Simulation summary

According to r2SCAN+U, NaV2O3 in P1 has a largest atomic magnetic moment of 1.88 Bohr magnetons, a saturation magnetisation μ_0M_s of 0.00 T and a FM stabilisation energy against the most favourable competing order of -121.9 meV per magnetic atom. At the r2SCAN+rVV10 level, CoS3 in Pnnm shows a theoretical density of 4.20 g cm⁻³, a decomposition energy ΔE_d (compound minus competing phases) of 0 meV/atom and an atomisation energy per atom of 3.93 eV atom⁻¹. According to r2SCAN, Cr5Ge3 in I4/mcm has a modulus of rigidity (G) of 53 GPa and a Young's modulus of 131 GPa. As measured, DyAl3(BO3)4 (R32) has a volume of 9.02 Å³/atom (100 K, diffraction). At the PBE level, huntite-type DyAl3(BO3)4 shows a mean atomic volume of 9 A^3/atom.